First-principles data

## MoRh6Ga (space group P4/mmm)
DFT-r2SCAN results
lattice constant a: 5.404 Å
lattice constant c: 3.804 Å
density: 11.71 g/cm³
mean distance to the nearest neighbour: 2.681 Å

## As2CdSn2 (space group R-3m)
DFT-r2SCAN results
lattice constant a: 4.063 Å
lattice constant c: 25.89 Å
density: 6.727 g/cm³
mean distance to the nearest neighbour: 2.791 Å
shortest distance from Sn to its first shell of neighbours: 2.760 Å
longest distance from Sn to its first shell of neighbours: 2.760 Å

## orthorhombic SiSe2 (space group Ibam)
r2SCAN+D3(BJ) results
lattice constant a: 5.949 Å
lattice constant c: 5.840 Å
density: 3.682 g/cm³
mean distance to the nearest neighbour: 2.281 Å
shortest distance from Si to its first shell of neighbours: 2.281 Å
longest distance from Si to its first shell of neighbours: 2.281 Å
experimental value: a = 5.76, b = 6.03, c = 9.76 Å (diffraction, on the paper's own axes), density 3.65 g/cm³

## A15 AuNb3, +1.5% biaxial strain in the (111) plane
DFT-r2SCAN results
lattice constant a: 5.237 Å
density: 11.01 g/cm³
mean distance to the nearest neighbour: 2.693 Å
shortest distance from Nb to its first shell of neighbours: 2.619 Å
longest distance from Nb to its first shell of neighbours: 3.283 Å
strain normal to the (111) plane: -1.872 %
experimental value: unstrained AuNb3 (A15, Pm-3n): a = 5.203 Å (arc-melted, annealed in vacuum 1 week at 1400 C)

## Cd2MgO5Zn2 (space group R3m), +1% biaxial strain in the (10-10) plane
DFT-HSE06 results
lattice constant a: 3.327 Å
lattice constant c: 42.33 Å
density: 5.587 g/cm³
mean distance to the nearest neighbour: 2.013 Å
shortest distance from Cd to its first shell of neighbours: 2.156 Å
longest distance from Cd to its first shell of neighbours: 2.203 Å

## rhombohedral Al4C3, -1% biaxial strain in the (10-10) plane
DFT-r2SCAN results
lattice constant a: 3.339 Å
lattice constant c: 24.68 Å
density: 3.033 g/cm³
mean distance to the nearest neighbour: 1.948 Å
shortest distance from C to its first shell of neighbours: 1.899 Å
longest distance from C to its first shell of neighbours: 2.178 Å
experimental value: unstrained Al4C3 (D7_1 type, R-3m): a = 3.33, c = 24.98 Å; unstrained Al4C3 (R-3m): density 2.99 g/cm³ (theoretical density)

## Pt3AuZn4 (space group P4/mmm)
DFT-r2SCAN results
lattice constant a: 2.863 Å
lattice constant c: 14.19 Å
density: 14.90 g/cm³
mean distance to the nearest neighbour: 2.666 Å

## Hf2S3Se3Zr (space group P3m1)
HSE06+D3 results
lattice constant a: 3.690 Å
lattice constant c: 18.56 Å
density: 5.930 g/cm³
mean distance to the nearest neighbour: 2.597 Å
shortest distance from Hf to its first shell of neighbours: 2.549 Å
longest distance from Hf to its first shell of neighbours: 2.650 Å

## AgAlO2 (space group P6_3/mmc)
DFT-r2SCAN results
lattice constant a: 2.879 Å
lattice constant c: 12.25 Å
density: 6.298 g/cm³
mean distance to the nearest neighbour: 1.965 Å
shortest distance from Ag to its first shell of neighbours: 2.110 Å
longest distance from Ag to its first shell of neighbours: 2.110 Å
experimental value: a = 2.896, c = 12.219 Å (2H, single crystal, X-ray diffraction)

## Mg2O6ScTa (space group R3), +1.5% biaxial strain in the (0001) plane
DFT-r2SCAN results
lattice constant a: 5.279 Å
lattice constant c: 13.90 Å
density: 5.501 g/cm³
mean distance to the nearest neighbour: 2.010 Å
shortest distance from Ta to its first shell of neighbours: 1.943 Å
longest distance from Ta to its first shell of neighbours: 2.070 Å

## InAlMo2O8 (space group P-3m1), -0.5% biaxial strain in the (0001) plane
DFT-r2SCAN results
lattice constant a: 5.546 Å
lattice constant c: 7.252 Å
density: 3.969 g/cm³
mean distance to the nearest neighbour: 1.864 Å
shortest distance from O to its first shell of neighbours: 1.724 Å
longest distance from O to its first shell of neighbours: 1.883 Å

## AlGa2PSb2 (space group P3m1), -1.5% uniaxial strain along [1-100]
DFT-r2SCAN results
lattice constant a: 4.150 Å
lattice constant c: 10.33 Å
density: 4.707 g/cm³
mean distance to the nearest neighbour: 2.499 Å
shortest distance from P to its first shell of neighbours: 2.358 Å
longest distance from P to its first shell of neighbours: 2.513 Å

## LiO6Pb2Sc (space group R3)
DFT-r2SCAN results
lattice constant a: 5.461 Å
lattice constant c: 14.58 Å
density: 7.438 g/cm³
mean distance to the nearest neighbour: 2.085 Å
shortest distance from Li to its first shell of neighbours: 2.089 Å
longest distance from Li to its first shell of neighbours: 2.366 Å

## AlHg2I4In (space group P1), +1.5% biaxial strain in the (001) plane
DFT-PBEsol results
lattice constant a: 6.826 Å
lattice constant b: 6.937 Å
lattice constant c: 7.286 Å
density: 5.812 g/cm³
mean distance to the nearest neighbour: 2.749 Å
shortest distance from Al to its first shell of neighbours: 2.536 Å

## PtSSe3Ti (space group Pm), -0.75% biaxial strain in the (100) plane
r2SCAN+D3(BJ) results
lattice constant a: 5.929 Å
lattice constant b: 3.556 Å
lattice constant c: 5.911 Å
density: 6.821 g/cm³
mean distance to the nearest neighbour: 2.419 Å
shortest distance from Ti to its first shell of neighbours: 2.290 Å

## GaAlBP3 (space group P3m1), at 4 GPa
DFT-r2SCAN results
lattice constant a: 3.597 Å
lattice constant c: 9.013 Å
density: 3.297 g/cm³
mean distance to the nearest neighbour: 2.147 Å
shortest distance from P to its first shell of neighbours: 1.959 Å
longest distance from P to its first shell of neighbours: 2.315 Å

## CdHgS2 (space group P-4m2)
DFT-HSE06 results
lattice constant a: 4.179 Å
lattice constant c: 11.79 Å
density: 6.085 g/cm³
mean distance to the nearest neighbour: 2.554 Å
shortest distance from Cd to its first shell of neighbours: 2.549 Å
longest distance from Cd to its first shell of neighbours: 2.551 Å

## BeZn3Te3S (space group Cm)
DFT-r2SCAN results
lattice constant a: 8.219 Å
lattice constant b: 8.253 Å
lattice constant c: 7.059 Å
density: 5.249 g/cm³
mean distance to the nearest neighbour: 2.353 Å
β of the conventional cell: 125.0 °

## 1T-Se2Ta (space group P-3m1)
r2SCAN+D3(BJ) results
lattice constant a: 3.482 Å
lattice constant c: 6.279 Å
density: 8.534 g/cm³
mean distance to the nearest neighbour: 2.590 Å
shortest distance from Ta to its first shell of neighbours: 2.590 Å
longest distance from Ta to its first shell of neighbours: 2.590 Å
experimental value: a = 3.475, c = 6.278 Å (powder XRD), density 8.569 g/cm³ (1T)

## O6SrV2 (space group C2/m), at 2 GPa
DFT-r2SCAN results
lattice constant a: 9.162 Å
lattice constant b: 3.621 Å
lattice constant c: 7.322 Å
density: 4.144 g/cm³
mean distance to the nearest neighbour: 1.800 Å
shortest distance from O to its first shell of neighbours: 1.662 Å

## GeHgRb2Se4 (space group I-42m)
DFT-r2SCAN results
lattice constant a: 8.307 Å
lattice constant c: 6.992 Å
density: 5.231 g/cm³
mean distance to the nearest neighbour: 2.700 Å
shortest distance from Hg to its first shell of neighbours: 2.725 Å
longest distance from Hg to its first shell of neighbours: 2.725 Å

## Ag2La2O5 (space group C2/m), -3% biaxial strain in the (100) plane
DFT-r2SCAN results
lattice constant a: 13.29 Å
lattice constant b: 4.124 Å
lattice constant c: 5.071 Å
density: 7.193 g/cm³
mean distance to the nearest neighbour: 2.152 Å
shortest distance from La to its first shell of neighbours: 2.397 Å

## MgCu2SiS4 (space group Pmn21), +1.5% biaxial strain in the (001) plane
DFT-r2SCAN results
lattice constant a: 7.656 Å
lattice constant b: 6.502 Å
lattice constant c: 6.107 Å
density: 3.361 g/cm³
mean distance to the nearest neighbour: 2.224 Å
shortest distance from Cu to its first shell of neighbours: 2.296 Å
experimental value: MgCu2SiS4 (Pmn21): a = 7.563, b = 6.448, c = 6.179 Å (single crystal, single-crystal X-ray diffraction, on the paper's own axes); unstrained MgCu2SiS4 (orthorhombic, Pmn21): density 3.392 g/cm³ (from X-ray cell)

## BiO6PbPt (space group P312), +2.4% biaxial strain in the (0001) plane
DFT-r2SCAN results
lattice constant a: 5.578 Å
lattice constant c: 4.713 Å
density: 9.250 g/cm³
mean distance to the nearest neighbour: 2.063 Å
shortest distance from O to its first shell of neighbours: 2.000 Å
longest distance from O to its first shell of neighbours: 2.166 Å